DFT results

SCAN+rVV10 predicts that Au2AsPO8 (#5) (ε_[010] = +1.2%, uniaxial) (remark: doubtful: it relaxed to a cell whose proportions differ from the given one's by over 8%) has a calculated smallest direct gap of 2.595 eV. Experimentally, AlN (F-43m) has a smallest direct gap of 5.93 eV (film, spectroscopic ellipsometry). r²SCAN predicts that AlN (F-43m) (+3.6% shear strain between [001] and [110]) has a calculated smallest direct gap of 4.654 eV. TASK predicts that Ga2Hf2O7 (#12) has a calculated smallest direct gap of 4.691 eV. HSE06 predicts that CsRbScInO4 (P2/m) (on the lattice of CsRbTlInO4) has a calculated smallest direct gap of 3.890 eV. Experiment gives GaN (wurtzite, P63mc) at ambient pressure a band gap of 3.44 eV (300 K). GW (G₀W₀@HSE06) gives GaN (P42/mnm) (at 8 GPa) a calculated smallest direct gap of 3.885 eV. HSE06 predicts that RaSrSTe (#160) (in the unit cell of BaSrSTe) has a calculated smallest direct gap of 2.897 eV. evGW0@r2SCAN gives GaAlBP3 (#156) (under biaxial strain of +1.5% in the (0001) plane, other dimensions fixed) a calculated smallest direct gap of 1.977 eV. HSE06 gives SrMgZn2F8 (Cmmm) (+2.4% biaxial strain in the (001) plane, other dimensions held) a calculated smallest direct gap of 7.145 eV. evGW0@r2SCAN predicts that MgHg3TeSe3 (Cm) has a calculated smallest direct gap of 0.552 eV. When GaTe (P63/mmc) is measured, the smallest direct gap is 1.45 eV (film, optical transmission). HSE06+D3(BJ) gives GaTe (#166) (ε_[11-20] = -1.5%, uniaxial) a calculated smallest direct gap of 1.401 eV, an energy relative to the unstrained cell of 1.643 meV/atom and a uniaxial stress, positive in tension of -1.214 GPa. HSE06 predicts that MgZn2Te3 (#44) has a calculated smallest direct gap of 2.513 eV. EV93 predicts that CaPdF6 (#225) has a calculated smallest direct gap of 2.213 eV. When Sb2S2Se (alloy, Pnma) is measured, the band gap is 1.42 eV (film, optical transmission). r2SCANh predicts that Sb2S2Se (#166) (at 1 gigapascals) has a calculated smallest direct gap of 0.998 eV. LDA gives MgHfN2 (#166) a calculated smallest direct gap of 2.291 eV. When unstrained LiNbO3 (R3c) is measured, the smallest direct gap is 3.8 eV (single crystal, optical absorption). PBEsol predicts that trigonal LiNbO3 ([0001], [1-100] shear strain component = +2.4%) has a calculated smallest direct gap of 3.445 eV. Measurements on YCuOSe (P4/nmm) at ambient pressure find an optical gap of 2.58 eV (polycrystal, bulk sample). HSE06 gives YCuOSe (#129) (at 5 gigapascals) a calculated smallest direct gap of 2.654 eV. HSE06@PBE gives K2PtBr4 (#123) (in the unit cell of K2PtCl4) a calculated smallest direct gap of 2.594 eV. In experiments on unstrained BeTe (F-43m), the smallest direct gap is 4.1 eV (298 K). PBEsol predicts that B3 BeTe ((111) biaxial strain, ε = +1.5%) has a calculated smallest direct gap of 3.427 eV. Experimentally, WS2 (P63/mmc) has a smallest direct gap of 1.97 eV (roughly, as the A exciton's energy, at an unstated temperature, by spectroscopic ellipsometry, on exfoliated multilayer flakes). HSE06+D3(BJ) predicts that 2H-WS2 (#194) (ε_[11-20] = +3%, uniaxial) has a calculated smallest direct gap of 2.083 eV. LAK gives NaRhTe2 (P-3m1) a calculated smallest direct gap of 0.915 eV. HSE06 gives Mg2CdZnSe4 (#38) a calculated smallest direct gap of 2.562 eV. DSH predicts that CaMgF4 (#88) has a calculated smallest direct gap of 13.34 eV. HLE17 predicts that Al2B3N5 (R3m) (-0.75% biaxial strain in the (0001) plane) has a calculated smallest direct gap of 4.808 eV. HSE06 predicts that AgAl3As2Te2 (#115) ((100) biaxial strain, ε = -1.6%) has a calculated smallest direct gap of 1.455 eV.